DFT results

TaRuIrCo (Pmmm) | DFT (PBEsol) | mean density of states in a window of roughly ±0.2 eV centred on EF: 0.853 states/eV per atom | average Fermi velocity: 3.966 10⁵ m/s | VRH shear modulus G: 163.0 GPa | modulus of elasticity (Hill average): 416.0 GPa | intraband plasma frequency ωp (isotropic average): 5.534 eV | direction-averaged ρλ: 7.408 10⁻¹⁶ Ω m²
ScGa2AlN4 (Amm2), uniaxial strain ε = +1.5% along [100] | hybrid DFT (HSE06) | calculated direct band gap: 3.890 eV
In2PAs (R3m), +3% biaxial strain in the (0001) plane | DFT (PBEsol) | total energy per atom referenced to zero strain: 17.70 meV/atom | average in-plane stress (tensile positive): 3.393 GPa
MgNi2Al (P4/mmm) | PBEsol+DMFT | maximum PM-phase persistent d-shell moment: 0.061 μB | max. instantaneous d moment: 0.904 μB | quasiparticle mass enhancement 1/Z: 1.211
NaAlSe2 (P-3m1) | DSH | calculated VBM–CBM gap: 3.09 eV
BeMg3Se2Te2 (Pmm2) | hybrid DFT (HSE06) | volume per atom: 27.1 Å3/atom
Ir2Pt (I4/mmm) | hybrid DFT (HSE06) | calculated VBM–CBM gap: 0.00 eV
In2Ga6Se7S (P3m1), -0.5% biaxial strain in the (0001) plane | rVV10 (remark: without LO-TO splitting) | highest phonon wavenumber at q = 0 (without LO–TO splitting): 296 cm⁻¹
BiSBr (P21/m), -0.8% biaxial strain in the (100) plane | evGW@r²SCAN | calculated direct band gap: 3.151 eV [measured: BiSBr (Pnma): smallest direct gap = 2.03 eV (film, photothermal deflection spectroscopy)]
ZnAl2SeTe3 (P1) | SG4 | calculated VBM–CBM gap: 1.54 eV
Pt2SiGe3 (P3m1), on the lattice of Sn2SiGe3 | hybrid DFT (HSE06) (remark: doubtful: a control may not isolate what it is meant to, or may not be quite as described; without LO-TO splitting) | highest phonon wavenumber at q = 0 (without LO–TO splitting): 362 cm⁻¹
AlB4P5 (R3m) | PET-OMat-S (machine-learned potential) | volume per atom: 13.2 Å3/atom
OsInO4 (P2_1/c) | hybrid DFT (HSE06) (remark: doubtful) | E_f: -1.15 eV atom⁻¹
AlHfNbO6 (P-31c) | DFT (r2SCAN) | total (electronic + ionic) dielectric constant: 39.9
HfZr2 (P6/mmm) | SOGGA | lowest zone-centre optic mode frequency (negative when imaginary): 92.59 cm⁻¹
BaSr2CaSe3S (Pm) | SG4 (remark: doubtful: it includes the strain energy of another functional's geometry) | E_f: -1.97 eV atom⁻¹
Li4OI2 (I4/mmm) | DFT (r2SCAN) | calculated direct band gap: 5.168 eV
CsRbCa2P2 (P4mm) | DFT (LDA) | volume per atom: 31.2 Å3/atom
Ba3SrZnAu (Pmm2) | DFT (r2SCAN) | crystal density: 5.035 g/cm³ | average distance from each atom to its closest neighbor: 3.394 Å | lattice parameter along the a axis: 5.578 Å | cell length b: 5.685 Å | cell length c: 7.924 Å | average distance between Sr and its 4 nearest neighbours: 3.423 Å
GaN, strained +4.5% in shear between [0001] and [1-100] | PBEsol+D3 | total energy per atom referenced to zero strain: 6.535 meV/atom | shear stress component: 4.119 GPa
WV3S6Te2 (P3m1) | HSE12s | maximum spin magnetic moment on a single atom: 1.486 μB
Nb10SnPb (C2/m) | HSEsol | mean density of states in a window of roughly ±0.4 eV centred on EF: 0.611 states/eV per atom
L12 Pt3Ag (Pm-3m), +1.6% uniaxial strain along [001] | DFT (PBEsol) | volume per atom: 15.3 Å3/atom [measured: unstrained Pt3Ag (Pm-3m): volume = 14.83 Å³/atom (diffraction)]
RuTeSe (Pmn2_1) | GW (G0W0 from HSE06) | calculated VBM–CBM gap: 1.26 eV
MgZnCd2STe3 (Pm) | DFT (PBEsol) | isotropic aggregate VP: 3.599 km s⁻¹ | polycrystalline transverse sound velocity: 1.772 km s⁻¹ | ΘD (elastic): 191.3 K
CF-type CaAl2O4 | SevenNet-0 (machine-learned potential) | E_f: -3.04 eV atom⁻¹ [measured: CaAl2O4 (P21/c): formation enthalpy = -2326.3 kJ/mol (298.15 K)]
Ga4NP2Bi (Pmm2) | rev-vdW-DF2 | mean density of states in a window of roughly ±0.2 eV centred on EF: 0.240 states/eV per atom
CuAlS2 (P6_3/mmc) | r²SCAN+D3(BJ)-ATM | lowest zone-centre optic mode frequency (negative when imaginary): 22.80 cm⁻¹ | ⟨ε∞⟩: 6.315 | direction-averaged n(0): 2.513 [measured: CuAlS2 (chalcopyrite, I-42d): refractive index = 2.4]
Ba2LaSbO6 (Fm-3m), on the lattice of Ba2YSbO6 | r²SCAN+D3(BJ) | calculated VBM–CBM gap: 5.05 eV
RuB (P-6m2), +3.6% biaxial strain parallel to (11-20) | optB88-vdW | mean density of states in a window of roughly ±0.2 eV centred on EF: 0.313 states/eV per atom | average Fermi velocity: 5.938 10⁵ m/s | total energy per atom referenced to zero strain: 50.79 meV/atom | average in-plane stress (tensile positive): 21.09 GPa
MoPdGa (P-6m2) | SG4 | mean density of states in a window of roughly ±0.2 eV centred on EF: 1.269 states/eV per atom | average Fermi velocity: 2.435 10⁵ m/s
Rb4I3BrF4 (Amm2) | WC | volume per atom: 27.9 Å3/atom